Calculated properties

Calculations on Sn replacing Se in GeSe2 (germanium diselenide) (I-42d) (1/32 substitution) with HSE06 yield a calculated largest energy gap near the Fermi level of 1.878 eV and a calculated HOMO-LUMO energy gap ΔEHL of 1.878 eV. As measured, undoped GeSe2 (amorphous) has an optical gap of 2.2 eV (optical absorption).
With ωB97X, we obtain for H10MgO10P2 (P-1) a calculated largest energy gap near the Fermi level of 11.79 eV and a calculated HOMO-LUMO energy gap ΔEHL of 11.79 eV.
With HSE06, we obtain for Cl replacing S (next to 2 Ac, 3 Na and 1 Y) in AcNa2S4Y (P2/m) (1/16 substitution) a calculated largest energy gap near the Fermi level of 3.281 eV and a calculated HOMO-LUMO energy gap ΔEHL of 0.000 eV.
With HSE06, we obtain for As replacing P (8-fold site) in K2P3 (Fmmm) (3.33% As substitution) a calculated largest energy gap near the Fermi level of 1.310 eV and a calculated HOMO-LUMO energy gap ΔEHL of 1.310 eV.
With PBEsol, we obtain for Ga substituting for Mg in post-perovskite MgGeO3 (Cmcm) (1 in 6) a calculated largest energy gap near the Fermi level of 1.904 eV and a calculated HOMO-LUMO energy gap ΔEHL of 0.000 eV. Experiment gives undoped MgGeO3 (Pbca) an optical gap of 5.68 eV (polycrystal, 295 K, diffuse reflectance).
Calculations on a neutral O monovacancy in AcOBr (actinium oxybromide) (P4/nmm) (simulation box of 24 atoms) with DD-r2SCANH yield a calculated largest energy gap near the Fermi level of 4.090 eV and a calculated HOMO-LUMO energy gap ΔEHL of 2.307 eV.
With r2SCAN, we obtain for vanadium replacing S in anhydrite III (calcium sulphate) (P6422) (1/6 substitution) a calculated largest energy gap near the Fermi level of 4.150 eV and a calculated HOMO-LUMO energy gap ΔEHL of 0.101 eV.
Calculations on Mn substituting for Li (6-fold site) in Cs2Li3At5 (C2/m) (1 in 9) with HSE06 yield a calculated largest energy gap near the Fermi level of 2.329 eV, a calculated HOMO-LUMO energy gap ΔEHL of 0.865 eV, a cell spin magnetic moment of 6 Bohr magnetons and a max. atomic spin moment ms of 5.407 Bohr magnetons.